| formula | space group | case | functional | remark | result | measured |
|---|---|---|---|---|---|---|
| orthorhombic TiSnO2S2 | #65 | - | MACE-MPA-0 (machine-learned potential) | - | modulus of rigidity (Hill average) 46.99 GPa; Hill Young's modulus EH 118.9 GPa | - |
| tetragonal Ag3YBa2O6 | #123 | - | SevenNet-l3i5 (machine-learned potential) | - | lowest zone-centre optic mode frequency (negative when imaginary) -82.29 cm⁻¹ | - |
| 2H-WSe2 | - | +2% biaxial strain parallel to (0001), zero out-of-plane strain | GW (G0W0 from LDA) | doubtful | calculated VBM–CBM gap 0.43 eV | unstrained WSe2 (2H, P63/mmc): band gap = 1.2 eV |
| monoclinic Cu3PS4 | #4 | - | DFT (PBEsol) | - | formation energy from the elements -0.21 eV/atom | - |